{"compound": "Pb2CdS3", "space_group": "Immm", "system": "(001)-plane biaxial strain: +1.6%, cell clamped out of plane", "method": "HSE06", "computed band gap [eV]": 1.21}
{"compound": "GaBiO3", "space_group": "Cm", "system": "+2% isotropic strain within the (001) plane", "method": "revM06", "computed band gap [eV]": 5.39}
{"compound": "BaNb2O6 (barium metaniobate)", "space_group": "C2/m", "lab value": "BaNb2O6 (C2221): band gap 3.77 eV (powder, diffuse reflectance)", "method": "GW (G0W0@r²SCAN)", "computed band gap [eV]": 5.52}
{"compound": "hexagonal close-packed nickel", "system": "[1-100]–[11-20] shear strain: +4.5%", "lab value": "unstrained Ni (phase not stated): band gap 0 eV (a metal, no gap)", "method": "HSE06", "remark": "doubtful: the cell isn't fully relaxed", "computed band gap [eV]": 0.00}